Computed values

| Compound | Space group | Case | measured | Theory | Computed LDA band gap [eV] |
|---|---|---|---|---|---|
| manganese dioxide | P2/m | compare: structure | MnO2 (β, P42/mnm): band gap = 0.26 eV | DFT-LDA | 0.00 |
| K4RhO4 | I4/m | compare: mixture | - | DFT-LDA | 0.41 |
| Y2Rh3Si | R-3m | compare: mixture | - | DFT-LDA | 0.00 |
| TaPO2N2 | I41md | compare: mixture | - | DFT-LDA | 1.95 |
| MnP-type nickel monosilicide | - | compare: elements | band gap = 0 eV (a metal, no gap) | DFT-LDA | 0.00 |
| TaCoGe | Pnma | compare: structure | - | DFT-LDA | 0.00 |
| Cs4MnS4 | P-1 | compare: mixture | - | DFT-LDA | 0.85 |
| Au3AsSe3 | R3c | compare: mixture | - | DFT-LDA | 0.13 |
| YPtAl | P-62m | compare: structure | - | DFT-LDA | 0.00 |
| tetragonal copper manganese arsenide | - | compare: mixture | - | DFT-LDA | 0.00 |
| Fe2Sc3Al3O12 | Ia-3d | compare: mixture | - | DFT-LDA | 0.61 |
| YAcPdSe2S | Cmcm | compare: mixture | - | DFT-LDA | 0.37 |
| LiScZrO4 | Pmc21 | compare: mixture | - | DFT-LDA | 3.99 |
| Mg2TiO3(TeO3) | P-3 | compare: mixture | - | DFT-LDA | 3.31 |